First-principles data

Al5N7Y2 (No. 166) by PET-MAD-S 1.6 (machine-learned potential) (remark: without LO-TO splitting) => highest phonon wavenumber at q = 0 (without LO–TO splitting) 768 1/cm
V6CN5 (P2/m) by PET-MAD-S 1.6 (machine-learned potential) (remark: without LO-TO splitting) => highest phonon wavenumber at q = 0 (without LO–TO splitting) 722 1/cm
CuAu-ordered GaInSb2 (No. 115), pressurized to 1.5 GPa by LDA (remark: without LO-TO splitting) => highest phonon wavenumber at q = 0 (without LO–TO splitting) 215 1/cm
wurtzite zinc monoselenide by PET-OMat-S+D3(BJ) (machine-learned potential) (remark: without LO-TO splitting) => highest phonon wavenumber at q = 0 (without LO–TO splitting) 218 1/cm; vs measured: ZnSe (zincblende, F-43m): highest zone-centre phonon = 207 cm⁻¹ (Raman scattering)